r2SCAN+rVV10 run on WNbSi2 (space group Pmmm), pressure: 3 GPa finished: N(E) within ~0.2 eV of E_F = 0.519 states/eV per atom, ⟨v_F⟩ = 6.909 10⁵ m/s
PBEsol run on BiGaNi2 (space group Pmc2_1), uniaxial strain ∥ [001]: -2.4% finished: N(E) within ~0.2 eV of E_F = 0.344 states/eV per atom, strain energy per atom = 1.817 meV/atom, uniaxial tensile stress (negative in compression) = -1.469 GPa
r²SCAN run on ZnSiN2 (space group P-6m2) (remark: doubtful) finished: N(E) within ~0.2 eV of E_F = 0.061 states/eV per atom
PBEsol run on PdCo (space group P-6m2) finished: N(E) within ~0.2 eV of E_F = 1.019 states/eV per atom, ⟨v_F⟩ = 3.332 10⁵ m/s, spin polarization P close to the Fermi level = -73.51 %, largest atomic spin magnetic moment = 1.885 μ_B, free-carrier plasma energy averaged over all directions = 6.292 eV, unscreened plasma energy in the basal plane = 6.462 eV; vs experiment: PdCo (alloy, Fm-3m): ordered moment 2 μB (for Co, neutron diffuse scattering)
r²SCAN run on WReS6 (space group P4/mmm) finished: N(E) within ~0.2 eV of E_F = 0.756 states/eV per atom
vdW-DF-cx run on ordered PdSi0.25Ge0.75 (space group Pm) finished: N(E) within ~0.2 eV of E_F = 0.255 states/eV per atom
LDA run on AuHf2 (space group I4/mmm), -1.5% (001) biaxial strain finished: N(E) within ~0.2 eV of E_F = 0.401 states/eV per atom, ⟨v_F⟩ = 4.927 10⁵ m/s
PBE+D3(BJ) run on ordered Sn0.25Ge0.75 (space group P3m1) (remark: doubtful) finished: N(E) within ~0.2 eV of E_F = 0.082 states/eV per atom
PBEsol run on Al2CuPt (space group P4/mmm) finished: N(E) within ~0.2 eV of E_F = 0.285 states/eV per atom, ⟨v_F⟩ = 7.885 10⁵ m/s
PBE run on AuVC2O6 (space group R-3) finished: N(E) within ~0.2 eV of E_F = 0.520 states/eV per atom, spin polarization P close to the Fermi level = 100 %, largest atomic spin magnetic moment = 1.520 μ_B
PW91 run on IrTe2 (space group C2/m), +2% biaxial strain in the (001) plane, other dimensions held finished: N(E) within ~0.2 eV of E_F = 0.264 states/eV per atom, strain energy per atom = 14.92 meV/atom, mean in-plane stress σ_∥ (positive = tensile) = 4.436 GPa
PBE run on D022 NbPd3 (space group I4/mmm) finished: N(E) within ~0.2 eV of E_F = 0.493 states/eV per atom, ⟨v_F⟩ = 4.414 10⁵ m/s, free-carrier plasma energy averaged over all directions = 4.378 eV, unscreened plasma energy in the basal plane = 4.756 eV, c-axis Drude plasma frequency = 3.499 eV, ⟨ρλ⟩ (orientational average) = 13.33 10⁻¹⁶ Ω m²
PBEsol run on Cu2NiCo (space group Pmm2), uniaxial strain ∥ [100]: +2% finished: N(E) within ~0.2 eV of E_F = 0.923 states/eV per atom, spin polarization P close to the Fermi level = -56.18 %, largest atomic spin magnetic moment = 1.679 μ_B
PBEsol run on rubidium graphite (space group P6/mmm), +2% (0001) biaxial strain finished: N(E) within ~0.2 eV of E_F = 0.227 states/eV per atom, mean in-plane stress σ_∥ (positive = tensile) = 12.48 GPa
PBEsol run on Bi8AuPd (space group C222), -3% (100) biaxial strain finished: N(E) within ~0.2 eV of E_F = 0.573 states/eV per atom, strain energy per atom = 13.07 meV/atom, mean in-plane stress σ_∥ (positive = tensile) = -2.598 GPa
LDA run on A15 AuNb3 finished: N(E) within ~0.2 eV of E_F = 1.392 states/eV per atom
PBEsol run on IrCu3 (space group Cmmm), at 4 GPa finished: N(E) within ~0.2 eV of E_F = 0.538 states/eV per atom, ⟨v_F⟩ = 5.186 10⁵ m/s
r²SCAN run on TbAs (space group Fm-3m), +1% uniaxial strain along [110], other dimensions held finished: N(E) within ~0.2 eV of E_F = 0.058 states/eV per atom, spin polarization P close to the Fermi level = 65.94 %, largest atomic spin magnetic moment = 5.828 μ_B, strain energy per atom = 0.499 meV/atom, uniaxial tensile stress (negative in compression) = 0.704 GPa; vs experiment: unstrained TbAs (Fm-3m): ordered moment 7.7 μB (for Tb, at a low temperature, by neutron diffraction)
r²SCAN run on fcc gold finished: N(E) within ~0.2 eV of E_F = 0.270 states/eV per atom, ⟨v_F⟩ = 14.26 10⁵ m/s, G_H = 18.40 GPa, polycrystalline Young's modulus (Hill) = 53.09 GPa, elastic stiffness c11 = 168.8 GPa, elastic stiffness c12 = 147.1 GPa; vs experiment: shear modulus 28.2 GPa (polycrystal), Young's modulus 80 GPa (fcc, 293 K), C11 186 GPa (fcc), C12 157 GPa (fcc, single crystal, 298 K)
r2SCAN+rVV10 run on WHfSe2Te2 (space group P2/m) finished: N(E) within ~0.2 eV of E_F = 0.552 states/eV per atom
LDA run on NiPd (space group R-3m), -2% (0001) biaxial strain finished: N(E) within ~0.2 eV of E_F = 1.640 states/eV per atom, ⟨v_F⟩ = 2.977 10⁵ m/s, spin polarization P close to the Fermi level = -67.44 %, largest atomic spin magnetic moment = 0.723 μ_B, strain energy per atom = 13.64 meV/atom, mean in-plane stress σ_∥ (positive = tensile) = -9.091 GPa
r²SCAN run on HgGeO3 (space group R32) (remark: doubtful) finished: N(E) within ~0.2 eV of E_F = 0.014 states/eV per atom
optB88-vdW run on MoTaS2Se2 (space group P3m1) finished: N(E) within ~0.2 eV of E_F = 0.440 states/eV per atom
PW91 run on ZrHf2Y (space group Pmm2), +3.6% strain along the [001] axis, no transverse cell relaxation finished: N(E) within ~0.2 eV of E_F = 0.889 states/eV per atom, ⟨v_F⟩ = 2.730 10⁵ m/s